## LaHTeSe (Pm, No. 6)
HSE06+D3 results
remark: without LO-TO splitting
highest phonon wavenumber at q = 0 (without LO–TO splitting): 2378 cm-1

## Ba2Ta2O7 (Imma)
r2SCAN results
remark: without LO-TO splitting
highest phonon wavenumber at q = 0 (without LO–TO splitting): 847 cm-1

## In$_2$La$_3$ (Immm, No. 71), -3.6% equibiaxial strain in (010)
r2SCAN results
remark: without LO-TO splitting
highest phonon wavenumber at q = 0 (without LO–TO splitting): 154 cm-1

## TlGaSSe (P63mc), +3.6% biaxial strain in the (0001) plane
PET-MAD-S 1.6+D3(BJ) (machine-learned potential) results
remark: without LO-TO splitting
highest phonon wavenumber at q = 0 (without LO–TO splitting): 265 cm-1

## Ti$_2$HfC$_2$N (P3m1, No. 156)
PET-OMat-S (machine-learned potential) results
remark: without LO-TO splitting
highest phonon wavenumber at q = 0 (without LO–TO splitting): 654 cm-1

## MgBa$_2$F$_6$ (I4/mmm, No. 139), +1.5% equibiaxial strain in (001)
PBEsol results
remark: without LO-TO splitting
highest phonon wavenumber at q = 0 (without LO–TO splitting): 552 cm-1

## Sn$_2$InPtBa (Imm2, No. 44)
MACE-MPA-0 (machine-learned potential) results
remark: without LO-TO splitting
highest phonon wavenumber at q = 0 (without LO–TO splitting): 161 cm-1

## HgCd$_3$S$_2$Te$_2$ (P3m1, No. 156), at 6 gigapascals
HSE06 results
remark: without LO-TO splitting
highest phonon wavenumber at q = 0 (without LO–TO splitting): 311 cm-1

## Zn$_3$Hg$_2$Pt (P4/mmm, No. 123)
SG4 results
remark: without LO-TO splitting
highest phonon wavenumber at q = 0 (without LO–TO splitting): 179 cm-1

## Cs2ZnCl2Br2 (I4/mmm)
r2SCAN+D3(BJ) results
remark: without LO-TO splitting
highest phonon wavenumber at q = 0 (without LO–TO splitting): 177 cm-1

## ZnO
PBEsol results
remark: without LO-TO splitting
highest phonon wavenumber at q = 0 (without LO–TO splitting): 530 cm-1
experimental value: highest zone-centre phonon 552 cm⁻¹ (the silent B1 mode, at 10 K, by inelastic neutron scattering, on a single crystal)

## AlNiFeTi (F$\bar{4}$3m, No. 216)
PBEsol results
remark: without LO-TO splitting
highest phonon wavenumber at q = 0 (without LO–TO splitting): 345 cm-1